Simulation summary

Crystal  Space group  System  Theory  Result  experimental value
Zn6SSe2Te3  Pm  +3% (001) biaxial strain  GGA-PBEsol  lattice constant a 7.319 Å; b lattice parameter 4.239 Å; c lattice constant 9.857 Å; density ρ 5.241 g/cc; mean nearest-neighbour distance 2.476 Å; minimum first-shell coordination distance d_min of Te 2.596 Å  -
CH7N7O4  Pc  -0.75% (001) biaxial strain  HSE06+D3  lattice constant a 3.451 Å; b lattice parameter 7.223 Å; c lattice constant 13.89 Å; density ρ 1.741 g/cc; mean nearest-neighbour distance 1.114 Å; minimum first-shell coordination distance d_min of N 1.007 Å  CH7N7O4 (Pc): a = 3.599 Å (single crystal, 293 K, single-crystal X-ray diffraction, on the paper's own axes)
C2CdN2Se2  C2/m  at p = 0.5 GPa  r²SCAN+D3(BJ)  lattice constant a 12.32 Å; b lattice parameter 3.808 Å; c lattice constant 5.791 Å; density ρ 3.944 g/cc; mean nearest-neighbour distance 1.577 Å; average of the 4 shortest interatomic distances from the Cd site 2.748 Å  -
germanium(IV) selenide  I-42d  at p = 8 GPa  HSE06  lattice constant a 5.182 Å; c lattice constant 9.956 Å; density ρ 5.729 g/cc; mean nearest-neighbour distance 2.330 Å; minimum first-shell coordination distance d_min of Se 2.330 Å; maximum first-shell bond length around selenium 2.330 Å  GeSe2 (I-42d) at ambient pressure: a = 5.731, c = 9.691 Å (powder X-ray diffraction); GeSe2 (amorphous) at ambient pressure: density 4.16 g/cm³ (293 K)
Ga2Al6N4Sb3As  Cm  -  GGA-PBEsol  lattice constant a 12.88 Å; b lattice parameter 8.199 Å; c lattice constant 6.251 Å; density ρ 4.573 g/cc; mean nearest-neighbour distance 2.136 Å; lattice angle β of the conventional cell 118.6 degrees  -
Ga2In2As3Sb  Fmm2  -  r²SCAN  lattice constant a 8.454 Å; b lattice parameter 8.492 Å; c lattice constant 12.06 Å; density ρ 5.488 g/cc; mean nearest-neighbour distance 2.545 Å  -
Pd3Cr  I4/mmm  -  GGA-PBEsol  lattice constant a 3.845 Å; c lattice constant 15.27 Å; density ρ 10.93 g/cc; mean nearest-neighbour distance 2.702 Å; minimum first-shell coordination distance d_min of Pd 2.698 Å; maximum first-shell bond length around palladium 2.720 Å  -
B5N2PAs2  R3m  -  r²SCAN  lattice constant a 3.077 Å; c lattice constant 37.27 Å; density ρ 4.285 g/cc; mean nearest-neighbour distance 1.771 Å  -